Q: What does SevenNet-0 (machine-learned potential) give for YMn2O4 in C2/c (+2% biaxial strain in the (001) plane) (remark: not the ground state)?
A: The average volume per atom is 13.6 A^3/atom.

Experimentally, Nb3Au (Pm-3n) has a volume of 17.73 Å³/atom (diffraction).
Q: What does PBEsol give for Nb3Au in Pm-3n?
A: The average volume per atom is 17.5 A^3/atom.

Task: estimate the PBEsol result for tetragonal ordered Hf$_{0.5}$Zr$_{0.5}$C in P4/mmm (uniaxial strain ∥ [001]: -3.6%).
Answer: average volume per atom 12.2 A^3/atom

Task: estimate the SevenNet-0 (machine-learned potential) result for CoPtNi2Si4 in P21/m (-0.8% biaxial strain in the (001) plane).
Answer: average volume per atom 12.8 A^3/atom

Task: estimate the PET-OMat-S (machine-learned potential) result for tetragonal Ni$_5$Ge$_2$Al$_3$ in P4/mmm.
Answer: average volume per atom 12.4 A^3/atom

Task: estimate the MACE-MPA-0 (machine-learned potential) result for trigonal AlNO$_4$ in P3$_1$21.
Answer: average volume per atom 10.3 A^3/atom

Task: estimate the PBEsol result for rhombohedral ordered Al$_{1.5}$Ga$_{0.5}$O$_3$ in R3.
Answer: average volume per atom 8.8 A^3/atom

Task: estimate the PBEsol result for orthorhombic FeMo in Cmme (uniaxial strain ∥ [100]: +2%).
Answer: average volume per atom 13.3 A^3/atom

Q: What does MACE-MPA-0 (machine-learned potential) give for trigonal SnZnCu$_2$O$_4$ in P$\bar{3}$m1?
A: The average volume per atom is 13.7 A^3/atom.

Task: estimate the LDA result for hexagonal Ge$_2$SiC in P$\bar{6}$m2.
Answer: average volume per atom 20.5 A^3/atom

In the lab, unstrained RbCl (Fm-3m) shows a volume of 35.63 Å³/atom (diffraction).
Q: What does SevenNet-l3i5 (machine-learned potential) give for cubic rubidium chloride in Pm$\bar{3}$m (uniaxial strain ∥ [110]: +1.2%)?
A: The average volume per atom is 32.2 A^3/atom.

In the lab, Cs2SnCl6 (Fm-3m) at ambient pressure shows a volume of 30.78 Å³/atom (diffraction).
Task: estimate the r2SCAN result for vacancy-ordered double perovskite cesium hexachlorostannate (0.5 GPa).
Answer: average volume per atom 30.8 A^3/atom